Simulation summary

r2SCAN gives Ti<sub>2</sub>Ta<sub>3</sub>B<sub>6</sub> (titanium tantalum boride) (space group Amm2) an energy of formation of -0.96 eV per atom. r2SCAN predicts that Ca<sub>2</sub>Si<sub>5</sub>N<sub>8</sub> (space group Cc) has an energy of formation of -1.41 eV per atom. r2SCAN gives CoAsP (space group P2<sub>1</sub>/c) an energy of formation of -0.41 eV per atom. r2SCAN predicts that Ba<sub>4</sub>P<sub>2</sub>O (space group Pbca) (without spin polarization) has an energy of formation of -1.69 eV per atom. r2SCAN gives Pd7Ag3 (space group C2/m) (no spin) an energy of formation of -0.03 eV per atom. r2SCAN gives Fe<sub>3</sub>GeSi<sub>2</sub> (space group P6/mmm) an energy of formation of -0.11 eV per atom. r2SCAN predicts that Ta2MoIr (space group Fm-3m) has an energy of formation of -0.44 eV per atom. r2SCAN gives Mn6SiB2 (space group Immm) an energy of formation of -0.25 eV per atom. r2SCAN gives Ti3PbC2 (space group P63/mmc) an energy of formation of -0.81 eV per atom. r2SCAN gives Cd2Ge2Sb3N (space group C2) an energy of formation of 0.10 eV per atom. r2SCAN+rVV10 gives CsPOS<sub>2</sub> (space group Pnna) an energy of formation of -1.38 eV per atom. r2SCAN gives PbTi<sub>2</sub>C MAX phase an energy of formation of -0.68 eV per atom. r2SCAN predicts that Heusler Ni2MnSn (space group Fm-3m) has an energy of formation of -0.24 eV per atom. When it is measured, the formation enthalpy is -118.8 kJ/mol (298 K, direct reaction calorimetry). r2SCAN+rVV10 gives CsTaTe3 (space group P63/mmc) an energy of formation of -0.74 eV per atom. r2SCAN predicts that Ti<sub>5</sub>TaN<sub>6</sub> (titanium tantalum nitride) (space group P6<sub>3</sub>/mmc) has an energy of formation of -1.83 eV per atom. r2SCAN+U predicts that VSbO<sub>5</sub> (space group C2/c) has an energy of formation of -1.94 eV per atom. r2SCAN gives MoMn<sub>3</sub>B<sub>4</sub> (molybdenum manganese boride) (space group Pm) an energy of formation of -0.46 eV per atom. r2SCAN gives Nb<sub>3</sub>Co<sub>4</sub>B<sub>7</sub> (niobium cobalt boride) (space group Cmcm) an energy of formation of -0.57 eV per atom. r2SCAN+U gives FeTiO<sub>3</sub> (iron titanium oxide) (space group Cc) an energy of formation of -2.57 eV per atom. When FeTiO3 (ilmenite, R-3) is measured, the formation enthalpy is -1231.9 kJ/mol (298.15 K). r2SCAN predicts that Ca<sub>2</sub>SnO<sub>4</sub> (calcium tin oxide) (space group Pbam) has an energy of formation of -2.73 eV per atom. r2SCAN predicts that ZrSrTeO<sub>6</sub> (space group P312) has an energy of formation of -2.55 eV per atom. r2SCAN+U gives PbTi2O6 (space group C2/m) an energy of formation of -2.54 eV per atom. r2SCAN+rVV10 predicts that half-Heusler YNiBi (space group F-43m) has an energy of formation of -0.76 eV per atom. r2SCAN gives Na<sub>2</sub>La<sub>2</sub>PtO<sub>6</sub> (sodium lanthanum platinum oxide) (space group C2) an energy of formation of -2.40 eV per atom.